Calculated properties

r2SCAN+rVV10 run on Cd2SeS [I-42d, tetragonal], (110) facet finished: ionization potential (semilocal DFT) = 6.12 eV, electron affinity χ from a semilocal functional = 4.83 eV
r2SCAN run on CaTa2O6 (calcium metatantalate) [Pm-3, cubic], (100) facet (remark: the crystal distorts in a learned potential) finished: ionization potential (semilocal DFT) = 7.04 eV, electron affinity χ from a semilocal functional = 4.04 eV
r2SCAN run on Ba3Er2O5Br2 [I4/mmm, tetragonal], (001) facet, atoms: as cut (remark: 4f levels left out) finished: ionization potential (semilocal DFT) = 6.12 eV, electron affinity χ from a semilocal functional = 1.84 eV
r2SCAN+rVV10 run on CuAlTeS [I212121, orthorhombic], (101) facet (remark: from the mean of two faces 0.6 eV apart) finished: ionization potential (semilocal DFT) = 5.32 eV, electron affinity χ from a semilocal functional = 4.17 eV
r2SCAN+rVV10 run on CuGaTeS [I212121, orthorhombic], (110) facet finished: ionization potential (semilocal DFT) = 5.03 eV, electron affinity χ from a semilocal functional = 4.34 eV
r2SCAN+rVV10 run on alpha-SrSiO3 [C2/c], (10-1) surface, atoms: as cut finished: ionization potential (semilocal DFT) = 7.63 eV, electron affinity χ from a semilocal functional = 2.38 eV
r2SCAN+D3 run on Zn4TeSe2S [I-42m, tetragonal], (110) facet finished: ionization potential (semilocal DFT) = 5.80 eV, electron affinity χ from a semilocal functional = 3.85 eV
r2SCAN+rVV10 run on InGeTe3 [R-3, rhombohedral], (0001) facet finished: ionization potential (semilocal DFT) = 5.41 eV, electron affinity χ from a semilocal functional = 4.69 eV
r2SCAN+rVV10 run on BiNbO4 [I41/a], (001) surface finished: ionization potential (semilocal DFT) = 7.33 eV, electron affinity χ from a semilocal functional = 4.17 eV
r2SCAN+rVV10 run on ScGeTe3 [R-3], (11-20) surface, atoms: as cut finished: ionization potential (semilocal DFT) = 5.77 eV, electron affinity χ from a semilocal functional = 5.07 eV
r2SCAN+rVV10 run on cubic gallium(III) antimonide, (110) facet finished: ionization potential (semilocal DFT) = 4.60 eV, electron affinity χ from a semilocal functional = 3.87 eV; vs experimental value: ionisation energy 4.91 eV ((110) face), electron affinity 4.06 eV (single crystal, (110) face, photoelectric threshold minus gap)
r2SCAN+rVV10 run on TiSn2O4 [P42/mbc, tetragonal], (001) facet (remark: about 0.6 eV less on a face of like energy) finished: ionization potential (semilocal DFT) = 5.34 eV, electron affinity χ from a semilocal functional = 4.13 eV